Calculated properties

compound; space group; case; functional; remark; result; experiment
ordered W0.75Mo0.25Se2; Pmm2; biaxial ε_∥ = -0.75%, (010) plane; vdW-DF-cx; -; calculated smallest direct gap 0.998 eV; -
HfSi2O6; C222; -; rSCAN; -; calculated smallest direct gap 5.753 eV; -
Mg6SeSTe4; P3; -; TPSS; -; electron effective mass 0.22 m_e; -
CdCa5O6; Cm; -; PBE+D3(BJ); doubtful; hole mass (harmonic mean over directions) 2.019 m_e; -
V2OTeI2; P4mm; at p = 4 GPa; MS2; -; density of states within about 0.2 eV of the Fermi level 0.628 states/eV per atom; -
δ′-Ti2N; -; at p = 7.5 GPa; GFN1-xTB (tight binding); -; volume 12 Å³/atom; Ti2N (I41/amd) at ambient pressure: volume = 12.58 Å³/atom (diffraction)
Al6TeO12; R-3; -; PBEsol; -; bulk modulus 223 GPa; -
ordered In0.75Al0.25Sb; Amm2; -; PBE; -; "lattice constant a 4.618 Å; lattice constant b 9.244 Å; lattice constant c 13.06 Å; density 5.113 g/cm³; mean distance to the nearest neighbour 2.787 Å"; -
NbScSr2O6; I4/m; uniaxial strain ε = +1.5% along [100]; MACE-MPA-0+D3(BJ) (machine-learned potential); -; volume 13 Å³/atom; -
Ir3Mn3La2Ge4; P2/m; -; PBEsol; -; magnetic moment 0.6 μB/atom; -
Mo2WTaP4; Pmm2; -; r2SCAN; -; volume 15 Å³/atom; -
PbSnSi3Ge5; P1; -; MS2; doubtful: it includes the strain energy of another functional's geometry; formation energy 0.1 eV/atom; -
La2Au4AgAl; R-3m; -; MACE-MPA-0 (machine-learned potential); -; volume 23 Å³/atom; -
ordered MoSe1.75S0.25; -; two-dimensional structure, strained -1% along both in-plane axes; PBE; doubtful; ionization potential 5.2 eV; -
Al2GaB2As5; Imm2; -3% [100] uniaxial strain, lateral dimensions fixed; r2SCAN; -; electron effective mass 0.36 m_e; -
TiSn3S5Se3; P3m1; +2.4% uniaxial strain along [1-100]; PBE+D3(BJ); doubtful: the cells may differ in a second way, such as a distortion that only some of them made, so their differences needn't come from the stated change; mean distance to the nearest neighbour 2.571 Å; -
zinc-blende CdSe; F-43m; -0.5% uniaxial strain along [110]; MACE-MPA-0 (machine-learned potential); -; "energy relative to the unstrained cell 0.084 meV/atom; uniaxial stress, positive in tension -0.173 GPa"; -
NiGe; P6_3/mmc; -; PBEsol; -; "density of states within about 0.2 eV of the Fermi level 0.475 states/eV per atom; mean Fermi velocity 7.078 10⁵ m/s; shear modulus (Hill average) 53.47 GPa; Young's modulus (Hill average) 144.2 GPa; energy relative to the Pnma structure 39.86 meV/atom; Poisson's ratio (Hill average) 0.348"; -
BiSc3O6; R3; +1.5% [0001] uniaxial strain, lateral dimensions fixed; MACE-MPA-0 (machine-learned potential); -; "energy relative to the unstrained cell 1.855 meV/atom; uniaxial stress, positive in tension 2.994 GPa"; -
ZnSiN2; R-3m; biaxial ε_∥ = -2%, (0001) plane; PBEsol; -; volume 8 Å³/atom; -
VTaN2; P-6; at p = 4.5 GPa; LDA; -; density of states within about 0.4 eV of the Fermi level 0.215 states/eV per atom; -
AuSbAsI; R3m; -; AM05; -; "density of states within about 0.2 eV of the Fermi level 0.592 states/eV per atom; mean Fermi velocity 5.916 10⁵ m/s"; -
Cd2TeS; P4/mmm; -; r2SCAN; -; formation energy -0.5 eV/atom; -
moschelite (HgI); -; -; r2SCAN+D3(BJ); -; calculated smallest direct gap 2.182 eV; -